Simulation summary

CdZnTe2 (P-4m2), -1% biaxial strain in the (001) plane / PBE / hole effective mass (harmonic mean over directions) 0.152 m₀ / elastic strain energy 1.117 meV per atom / direction-averaged in-plane stress σ<sub>ip</sub> (positive for tension) -0.494 GPa
orthorhombic La<sub>2</sub>NiO<sub>4</sub> (Fmmm), +6.75% shear strain between [001] and [110] / r²SCAN (remark: doubtful: the cell's symmetry or starting geometry may have kept it from a lower structure) / maximum first-shell bond length around lanthanum 2.845 Å
rhombohedral Fe<sub>2</sub>CoNi<sub>2</sub> (R-3m), -1.5% biaxial strain in the (0001) plane / PBEsol / average volume per atom 10.5 Å³/atom
Cd2Zn3SeTe4 (R3m) / PBEsol / hole effective mass (harmonic mean over directions) 0.212 m₀
monoclinic Li<sub>4</sub>TiCO<sub>6</sub> (C2), -3% biaxial strain in the (001) plane, other dimensions held / r²SCAN (remark: doubtful) / electron effective mass 6.68 m₀
cubic perovskite CaSnO3 (Pm-3m) / GW (G0W0 from PBE) / calculated band-gap energy 2.83 eV; vs observed: CaSnO3 (Pnma): band gap 4.6 eV (powder, diffuse reflectance)
CoB (Pnma) / RPBE (remark: doubtful) / electronic DOS in a window of about ±0.2 eV centered on the Fermi energy 0.201 states/eV per atom
monoclinic In<sub>3</sub>Ga<sub>2</sub>AlSb<sub>6</sub> (Cm), +0.75% biaxial strain in the (001) plane / MACE-MPA-0+D3(BJ) (machine-learned potential) / elastic strain energy 1.102 meV per atom / direction-averaged in-plane stress σ<sub>ip</sub> (positive for tension) 0.735 GPa
trigonal Lu<sub>2</sub>Ge<sub>2</sub>O<sub>5</sub> (P-3m1), at 6 GPa / r²SCAN / calculated smallest direct gap 0.944 eV
LaTiNO2 (Pmma) / MACE-MPA-0 (machine-learned potential) / average volume per atom 12.5 Å³/atom
orthorhombic CoPd<sub>2</sub>As (Pnma) / PBE / total magnetic moment per atom 0.00 μB per atom
orthorhombic SnSi<sub>5</sub>Ge<sub>6</sub> (Pmm2) / SevenNet-0 (machine-learned potential) (remark: without LO-TO splitting) / highest-frequency Γ mode without LO–TO splitting 335 cm⁻¹